HfS2 in No. 227 | r²SCAN | enthalpy of formation -1.8 eV atom⁻¹
chalcopyrite-type CuPN2 | an optimally tuned hybrid (PBE-based) | tuned short-range Fock exchange fraction α 28.1 % | Wannier spread Ω of the orbital used for tuning 2.11 Å²
Ta5Ge3B in No. 193 | r²SCAN | volume 15 Å^3/atom
CsCl-type RhAl(210) | r²SCAN | work function φ 4.3 eV
LaMoO4 in No. 15 | r²SCAN | maximum on-site magnetic moment 0.44 μ_B | saturation magnetisation μ_0M_s 0.00 T | energy gain of the FM state over the most stable alternative spin configuration -2 meV per magnetic atom
BSe in R-3m, (0001) surface | r²SCAN | ionization potential (IP) 5.5 eV
Sr2Bi2Se5 in No. 62 | r²SCAN+rVV10 | density 6.21 g/cm³ | formation energy ΔE_cp relative to the most competing phases 35 meV per atom | atomisation energy per atom 3.77 eV atom⁻¹
CuPdS2 in No. 53, neutral Vac_Cu defect | r²SCAN | vacancy-induced change in total magnetic moment 0.00 μ_B
olivine LiMgPO4 | a hybrid's calculation of manganese's light (HSE06 ΔSCF on r²SCAN+U's structure, scaled to measurement) | Mn²⁺ emission energy 1.919 eV
ilmenite-type ZnTiO3(0001) in No. 148 | r²SCAN | χ (semilocal DFT) 3.09 eV | IE (semilocal DFT) 6.58 eV
SmRh(111) in No. 221 | r²SCAN | E_surf 1.3 J/m²
Chevrel-phase LaMo6Se8 | r²SCAN | incompressibility 74 GPa
Ta2Mo(110) in No. 139 | the study of adsorption in HSE06 (starting from r²SCAN's structures) | HSE06-calculated oxygen adsorption energy ΔE_O -2.132 eV
InSn2Bi in Pmmn, (001) surface | RPBE | E_surf 0.2 J/m²
Al2Si4O10(O2) in No. 2 | a fit to the RPA's screening (on r²SCAN's bands) | screening parameter 1.41 Å⁻¹
Hf2Ta2Al3 in P6/mmm, (21-31) surface | r²SCAN | work function φ 4.1 eV
Mg8Sn(110) in No. 63 | r²SCAN | work function φ 3.9 eV
Y3Au4Ga7 in No. 71 | r²SCAN | density 9.67 g/cm³ | formation energy ΔE_cp relative to the most competing phases 19 meV per atom | atomisation energy per atom 3.93 eV atom⁻¹ | Fermi-level density of states 0.31 per eV per atom
Rb2MgCl4 in No. 139 | r²SCAN+rVV10 | density 2.84 g/cm³ | formation energy ΔE_cp relative to the most competing phases -3 meV per atom | atomisation energy per atom 3.56 eV atom⁻¹
Fe3AlSi2 in No. 123 | PBEsol | net spin moment 0.0 μB/atom
Ti6CN in No. 163 | PBEsol | net spin moment 0.0 μB/atom
V2AlN(10-11) in No. 194 | r²SCAN+rVV10 | E_surf 2.3 J/m²
Ca5InAl5 in No. 187 | r²SCAN | enthalpy of formation -0.4 eV atom⁻¹
TiCo2B4 in Immm | r²SCAN | net spin moment 0.0 μB/atom